- BeAl2O4 (Pnma), on the r2SCAN structure: diffusion Monte Carlo cohesive energy 6.37 eV/atom
- LaRu4Sb12 (Im-3): revPBE formation energy from the elements -0.3 eV/atom
- full-Heusler SnHfRu2: DFT (PBE) formation energy from the elements -0.6 eV/atom
- monoclinic GeP (C2/m): r2SCANh lattice parameter along the a axis 16.476 Å, cell length b 3.620 Å, length of lattice vector c 9.662 Å, β 107.51 °; vs experiment: a = 15.14, b = 3.638, c = 9.19 Å (on the paper's own axes)
- rock-salt NaCl: DFT (r2SCAN) (remark: without LO-TO splitting) highest-frequency Γ mode without LO–TO splitting 174 cm-1; vs experiment: NaCl (Fm-3m): highest zone-centre phonon 164 cm⁻¹ (film, far-infrared transmission)
- TiBr2 (#164): BLYP (remark: it relaxed far from the starting structure) lattice parameter along the a axis 3.914 Å, length of lattice vector c 12.343 Å; vs experiment: a = 3.629, c = 6.492 Å (CdI2 type)
- rock-salt ZrC: revPBE+D3 cell volume per atom 13 Å³ per atom; vs experiment: volume 12.98 Å³/atom (298 K, diffraction)
- rock-salt BaTe (Fm-3m): vdW-DF-cx cell volume per atom 42 Å³ per atom; vs experiment: volume 42.62 Å³/atom (diffraction)
- cubic WAg2O4: rVV10 lattice parameter along the a axis 9.441 Å; vs experiment: a = 9.335 Å (powder X-ray diffraction)
- corundum-type Ti2O3: BEEF-vdW shear modulus (isotropic average) 86.9 GPa, isotropic Young's modulus 229 GPa, effective isotropic Poisson ratio 0.315, stiffness matrix element C11 324 GPa, stiffness matrix element C12 146 GPa, stiffness matrix element C13 155 GPa; vs experiment: shear modulus 94.51 GPa (α-Al2O3 type, 296 K, Hill average of single-crystal constants, ultrasonic pulse), Poisson's ratio 0.302 (α-Al2O3 type, 296 K, Hill average of single-crystal constants, ultrasonic pulse)
- alpha-AlH3: BEEF-vdW, with its ensemble's spread formation energy from the elements 0.0 eV/atom; vs experiment: formation enthalpy -12 kJ/mol (hexagonal, 298.15 K)
- half-Heusler NiDySb: DFT (r2SCAN) cell volume per atom 21 Å³ per atom; vs experiment: volume 20.92 Å³/atom (diffraction)